First-principles data

AuNiTaTi (P4mm, #99) was studied in optB88-vdW, where its calculated VBM–CBM gap equals 0.00 eV.
Within PET-OMAD-S (machine-learned potential), Pb4MgSe5 (R-3m) is found to have a Hill shear modulus of 23.10 GPa, a Young's modulus (Voigt–Reuss–Hill average) of 60.12 GPa, an elastic stiffness c11 of 76.12 GPa, an elastic stiffness c12 of 31.08 GPa, an elastic stiffness c13 of 41.87 GPa and an elastic stiffness c33 of 73.51 GPa.
gallium arsenide (GaAs) (P63/mmc, #194) was studied in LDA, where its volume equals 18.5 Å³/atom. Experimentally, GaAs (F-43m) has a volume of 22.59 Å³/atom (diffraction).
Within AM05, In2BNAs2 (Cm, #8) (on the lattice of In2BNP2) is found to have a calculated VBM–CBM gap of 0.00 eV.
barium nickelate (BaNiO3) (P63mc, #186) (+1.6% uniaxial strain along [1-100]) was studied in HSE06, where its calculated E_g^dir equals 3.193 eV.
Within PBEsol, Hg2CdS2Se (R3m, #160) is found to have an elastic stiffness c44 of 12.85 GPa, a Voigt-Reuss-Hill Poisson ratio ν_VRH of 0.375, a speed of sound (longitudinal, polycrystalline) of 3.344 km/s, a v_t (polycrystal) of 1.493 km/s and a Debye characteristic temperature from elastic data of 168.8 K.
Within mBEEF, Rb5BrI4 (I4/mmm, #139) is found to have a CBM effective mass of 0.41 m0.
Within PBEsol, HgMn4SeTe4 (I-4, #82) (remark: not the ground state) is found to have a density of states within about 0.2 eV of the Fermi energy of 0.435 states/eV per atom, a near-E_F spin polarization of -58.62 % and a maximum local spin moment of 4.297 μB.